ErFe2Si2 (I4/mmm): theory against experiment

Lattice constant a: calculated: DFT-PBEsol 3.888 Å | measured: 3.889 Å (ThCr2Si2 type); 3.882 Å (293 K, powder diffraction)
Lattice constant c: calculated: DFT-PBEsol 9.493 Å | measured: 9.899 Å (ThCr2Si2 type)